At the PBEsol level, Cs<sub>2</sub>Li<sub>4</sub>Br<sub>5</sub>Cl (space group I-42m, #121) (remark: without LO-TO splitting) shows a highest phonon wavenumber at q = 0 (without LO–TO splitting) of 377 cm^-1.
Experiment gives Cu3SbS4 (I-42m) a highest zone-centre phonon of 344 cm⁻¹ (film, Raman). According to PBEsol, famatinite Cu<sub>3</sub>SbS<sub>4</sub> (space group I-42m, #121) (+0.8% biaxial strain in the (100) plane) (remark: without LO-TO splitting) has a highest phonon wavenumber at q = 0 (without LO–TO splitting) of 303 cm^-1.
At the PBEsol level, ordered HgS<sub>0.5</sub>Se<sub>0.5</sub> (space group P3m1, #156) (remark: without LO-TO splitting) shows a highest phonon wavenumber at q = 0 (without LO–TO splitting) of 243 cm^-1.
At the HSE06 level, Y<sub>2</sub>RuPtZn (space group Imm2, #44) (remark: without LO-TO splitting) shows a highest phonon wavenumber at q = 0 (without LO–TO splitting) of 225 cm^-1.